DFT results

Formula & Symmetry & System & Theory & Remark & Result & experiment \\
\hline
IrSi & Pnma & (102) surface, outer planes as cut: Si/Ir/Si/Si at depths of 0.0/0.3/0.4/0.7 Å, axes: 5.6 × 3.3 × 6.3 Å & rev-vdW-DF2 & not checked against measurements & work function 4.96 eV & IrSi (Pnma): work function = 5.08 eV (photoemission in UHV) \\
HfSi2 & Cmcm & randomly placed Si atoms on Hf sites, 5.9 per 100 lattice sites, or 18% of the Hf sites, atoms at rest, averaged over directions & PBEsol + Kubo-Greenwood & not checked against measurements; many defects may have changed form on relaxing & residual resistivity 138 μΩ cm; residual resistivity per defect concentration 23 μΩ cm per % of sites & - \\
Mo_3 supported on bare W$_{2}$N(001) with the tetragonal β-Mo$_{2}$N structure & - & - & PBEsol & the surface is metastable, as it has a lower form; the same calculation in r2SCAN+rVV10 missed its lab check; reactions weren't searched for, so a lower one may exist & energy of a form that breaks surface bonds, relative to the lowest intact form -1.68 eV & - \\
CH$_{2}$NH$_{2}$* dissociation to CH$_{2}$* + NH$_{2}$* on Si-terminated WSi$_{2}$(112) (tetragonal phase) & - & - & optB88-vdW//rev-vdW-DF2 & the same calculation in rev-vdW-DF2 missed its lab check & activation barrier from the adsorbed reactant 0.96 eV & - \\
Ge-substituted InGaZnO$_{4}$ (R3m, 25% of the Ga sublattice, 3.1×10²¹ cm⁻³) & - & layered Ga/Zn ordering, periodically repeated neutral impurities, r2SCAN lattice of the pure host crystal, spin-orbit coupling not included & TASK on r2SCAN geometries & the same calculation in HSE06 missed its lab check & computed change in the band gap (undoped host with as many electrons in jellium) -0.074 eV; rise of the absorption edge (undoped host with as many electrons in jellium) 1.866 eV; optical effective mass (undoped host with as many electrons in jellium) 0.649 m_e; unscreened plasma energy (undoped host with as many electrons in jellium) 2.55 eV & - \\
β-Si3N4 & P63/m & O on N's site next to P on Si's site, charge -2, on the N site with 3 Si at 1.73 Å, atom: O with 2 Si at 1.63 Å, part of the defect & r2SCAN ΔSCF & such values missed their lab check & core-level O 1s binding-energy shift (relative to O on N's site at charge +1) -3.37 eV; initial-state part of the O 1s shift (relative to O on N's site at charge +1) -3.74 eV; final-state (screening) part of the O 1s shift (relative to O on N's site at charge +1) 0.37 eV & - \\
single Ga_Al defect 4.0 Å beneath the Al-terminated Al$_{3}$Ta(110) surface & - & - & BEEF-vdW on rescaled rev-vdW-DF2 geometries & the same calculation in rev-vdW-DF2 missed its lab check on pure metals & substitution energy (Ga taken from gaseous GaH3 minus 3/2 H2, Al returned to solid Al) -1.23 eV & - \\
the gas-phase ligand exchange Cu(dmap)2 + BH3 → CuH(dmap) + BH2OCH(CH2N(CH3)2)(CH3) & - & dmap: 1-dimethylamino-2-propoxide & PBE0-D3(BJ)//ωB97X-D3(BJ) & not checked against measurements & reaction enthalpy at 298 K -60.9 kJ/mol & - \\
bare TiN(100) versus amorphous Si3N4 with 4.3 NH2 and 4.3 NH per nm² & - & initial uptake of MoF6 after the inhibitor butanethiol (100 Pa; a layer with a one-molecule gap in each cell wherever it stays), precursor at 10 Pa & transition-state theory on r2SCAN+rVV10 (no better than guessing on published processes) & this method missed its lab check on sticking probabilities; first steps on ideal surfaces, not a film's selectivity; one patch of a glass that a learned potential made; the slab has a lower form; this approach missed its lab check on selectivity; uptake on TiN(100) is rough & log10 of the uptake rate on TiN(100) over that on Si3N4 (250 °C) 0.2; log10 of the uptake rate on TiN(100) over that on Si3N4 (400 °C) 1.0; log10 of the uptake rate on TiN(100) over that on Si3N4 (550 °C) 1.7 & - \\
gas-phase F-loss channel [C$_{6}$F$_{12}$O]⁺ → [CF$_{3}$CF$_{2}$C(O)C(CF$_{3}$)$_{2}$]⁺ (isomerized) + F & - & parent molecule: perfluoro(2-methyl-3-pentanone) & ωB97M-V//ωB97X-D3(BJ) & not checked against measurements & dissociation energy at 0 K 1.42 eV & - \\
production of NSi$_{2}$H$_{6}$⁻ plus SnCl$_{3}$ by dissociative attachment of a free electron to vapor-phase SnCl$_{3}$(NSi$_{2}$H$_{6}$) & - & - & B2GP-PLYP-D3(BJ)//ωB97X-D3(BJ) & not checked against measurements & thermochemical threshold energy at 0 K 0.51 eV & - \\
a-InGaZnO$_{4}$ with 6.9 OH/nm² & - & reaction O-H* + O-SiMe2(NMe2)* → (O)2SiMe2* + HNMe2 (later ligand exchange; following O-H* + SiMe2(NMe2)2 → O-SiMe2(NMe2)* + HNMe2; the grafted Si is bonded to one O of the surface), surface supercell of 1.16 nm² & ωB97M-V//r2SCAN+rVV10 & not checked against measurements; one patch of a glass that a learned potential made & reaction energy (to the separated products, at the best site found) 0.20 eV & - \\
dried a-SiO$_{2}$ with strained, exposed Si atoms and 1.4 free OH groups per nm² & - & C atom (in C8H11O2Si; bonded to H and 2 C; one of 5 alike) of reacted SiPh(OMe)3 (split into C8H11O2Si (on O) and CH3O (on Si)), at a coverage of 0.69/nm² & PBEsol ΔSCF on r2SCAN+rVV10 geometries & not checked against measurements; one small patch, and a learned potential made the glass; the surface is metastable, as it has a lower form; other products may be lower & core-level C 1s binding-energy shift (relative to C bonded to H and 2 C in gaseous SiPh(OMe)3, 1.39 and 1.39 Å from its heavy neighbours) -0.62 eV & - \\
dissociative attachment process e + NbF$_{2}$ → F + NbF⁻ in the gas phase & - & - & B2GP-PLYP-D3(BJ)//ωB97X-D3(BJ) & not checked against measurements; a ground state's spin is unsure & thermochemical threshold energy at 0 K 5.83 eV & - \\
elemental silicon-I & - & Ge on a lattice site, neutral charge state, defect density 1×10²⁰ cm⁻³ & PBEsol (partly with r2SCAN force constants) + T-matrix and Boltzmann transport & the same calculation in r2SCAN missed its lab check & lattice thermal conductivity at 300 K (free paths limited by boundaries to 20 nm) 12.7 W/(m K); lattice thermal conductivity at 300 K (free paths limited by boundaries to 100 nm) 25.3 W/(m K); lattice thermal conductivity at 300 K (free paths limited by boundaries to 1000 nm) 43.2 W/(m K) & - \\
a-Al$_{2}$O$_{3}$ (7.2 OH/nm²) & - & reaction O-H* + MoOCl4 → O-MoOCl3* + HCl at a full inhibitor layer of ethanol (bound by EtOH + OH* → C2H5O* + H2O; 5.4 per nm²), less one molecule per cell,, supercell area of 1.11 nm² & HSE06-D3(BJ)//r2SCAN+rVV10 & not checked against measurements; one patch of a glass that a learned potential made; the slab has a lower form & reaction energy (from the separated reactants to the adsorbed products) 0.33 eV; reaction energy (from the separated reactants to the separated products) -0.21 eV & - \\